MgHgGe2P4 (space group I-4), [001] axis strained uniaxially by -2.4% | HSE06 hybrid DFT | a: 5.777 angstrom | lattice parameter c: 10.51 angstrom | density: 4.678 g/cm³ | mean nearest-neighbour distance: 2.378 angstrom | minimum first-shell coordination distance d_min of P: 2.322 angstrom | largest P–ligand distance in the first coordination shell: 2.563 angstrom
Ba3ScO (space group Pm-3m) | WC | mean density of states in a window of roughly ±0.2 eV centred on E_F: 1.569 states/eV per atom | G_Hill: 14.27 GPa | VRH-averaged elastic modulus E: 37.69 GPa | elastic stiffness coefficient c11: 46.13 GPa | elastic stiffness coefficient c12: 29.54 GPa | elastic stiffness coefficient c44: 20.52 GPa
H4CuO2Cl2 (space group Pmna), at p = 7.5 GPa | LDA+U | hole conductivity effective mass (directional harmonic mean): 0.880 m_e | maximum atom-resolved spin moment: 0.627 μB
RuAg6Pd2 (space group Immm) | r2SCAN meta-GGA | density: 10.73 g/cm³ | mean nearest-neighbour distance: 2.783 angstrom | a: 4.109 angstrom | b-axis length: 8.432 angstrom | lattice parameter c: 8.585 angstrom | mean bond length between the Ag site and its 12 nearest neighbours: 2.860 angstrom
Mg2SnSiN4 (space group I-42m), [001] axis strained uniaxially by +0.5% | HSE06 hybrid DFT | computed bandgap energy: 2.7 eV
Rb2ScSbSe4 (space group P2/m) | vdW-DF-cx | computed lowest direct bandgap: 1.429 eV
AgSbH6 (space group I4/mmm) | SOGGA | mean density of states in a window of roughly ±0.4 eV centred on E_F: 0.127 states/eV per atom
Ti2Nb2CoAl7 (space group Imm2) | MS0 | mean density of states in a window of roughly ±0.4 eV centred on E_F: 0.486 states/eV per atom | spin polarisation near the Fermi level: -5.13 % | maximum atom-resolved spin moment: 1.610 μB
CaTiH6 (space group R-3) | GGA-PBEsol (remark: without LO-TO splitting) | highest phonon wavenumber at q = 0 (without LO–TO splitting): 1636 cm-1
Na2NiCuAs2 (space group P-6m2) | GGA-PBEsol | mean density of states in a window of roughly ±0.2 eV centred on E_F: 0.596 states/eV per atom
Ce2PdIn8 (space group P4/mmm), at 1 GPa | r2SCAN meta-GGA (remark: doubtful: the run may have ended in a false, metastable or unconverged electronic or spin state) | mean density of states in a window of roughly ±0.4 eV centred on E_F: 0.907 states/eV per atom | spin polarisation near the Fermi level: 52.28 % | maximum atom-resolved spin moment: 0.836 μB
WS2 (space group R-3m) | HSE06+D3(BJ) | mean density of states in a window of roughly ±0.2 eV centred on E_F: 0.224 states/eV per atom | mean magnitude of the group velocity on the Fermi surface: 6.260 10⁵ m/s | G_Hill: 60.92 GPa | VRH-averaged elastic modulus E: 137.4 GPa | elastic stiffness coefficient c11: 214.3 GPa | elastic stiffness coefficient c12: -10.00 GPa; vs lab value: WS2 (P63/mmc): Young's modulus = 302.4 GPa (monolayer)
Zr4Si4Te2SeS (space group Imm2) | TASK | mean density of states in a window of roughly ±0.4 eV centred on E_F: 0.139 states/eV per atom
AuCu2Li (space group I-4m2), same cell size and shape as AuCu2Mg | GGA-PBEsol | mean density of states in a window of roughly ±0.2 eV centred on E_F: 0.283 states/eV per atom | mean magnitude of the group velocity on the Fermi surface: 9.385 10⁵ m/s
Ba4Mg4AsP3O2 (space group Amm2), biaxially strained by -1.5% in the (010) plane | HSE06 hybrid DFT | a: 6.059 angstrom | b-axis length: 6.161 angstrom | lattice parameter c: 16.48 angstrom | density: 4.568 g/cm³ | mean nearest-neighbour distance: 2.511 angstrom | minimum first-shell coordination distance d_min of O: 2.160 angstrom
Fe2CoGe (space group F-43m), -1% uniaxial strain along [001] | r2SCAN meta-GGA | net spin moment: 1.5 μB per atom; vs lab value: unstrained Fe2CoGe (F-43m): saturation moment per atom = 1.25 μB (polycrystal, 5 K, SQUID magnetometry at 5 T)